Computed values

## sulvanite-type NbCu3S4
r2SCAN-L results
average volume per atom: 21 Å3/atom
lab value: volume 20.80 Å³/atom (294 K, diffraction)

## B2 RuSc (Pm-3m)
rVV10 results
average volume per atom: 17 Å3/atom
lab value: volume 16.43 Å³/atom (diffraction)

## 1T-GeI2
revTPSS results
remark: it relaxed far from the starting structure
average volume per atom: 46 Å3/atom
lab value: GeI2 (P-6m2): volume 32.94 Å³/atom (diffraction)

## monticellite (CaMgSiO4) (Pnma)
BEEF-vdW results
average volume per atom: 13 Å3/atom
lab value: volume 12.24 Å³/atom (diffraction)

## monoclinic GeP (C2/m)
r²SCAN results
average volume per atom: 23 Å3/atom
lab value: volume 20.75 Å³/atom (90 K, diffraction)

## ZrRb2F6 (P-3m1)
rev-vdW-DF2 results
average volume per atom: 17 Å3/atom
lab value: volume 17.60 Å³/atom (diffraction)

## barite-type KClO4
r2SCAN+rVV10 results
average volume per atom: 14 Å3/atom
lab value: volume 14.80 Å³/atom (120 K, diffraction)

## Bi2ZnB2O7 (Pba2)
revPBE+D3 results
average volume per atom: 12 Å3/atom
lab value: volume 12.13 Å³/atom (293 K, diffraction)

## Mg3Sb2 (P-3m1)
optB88-vdW results
average volume per atom: 26 Å3/atom
lab value: volume 26.18 Å³/atom (diffraction)

## higher manganese silicide Mn15Si26
PBEsol results
average volume per atom: 12 Å3/atom
lab value: volume 12.18 Å³/atom (diffraction)

## Al14Ca12O33 (I-4)
BLYP results
average volume per atom: 15 Å3/atom

## monoclinic HfO2 (P21/c)
PBE0 results
average volume per atom: 12 Å3/atom
lab value: volume 11.53 Å³/atom (diffraction)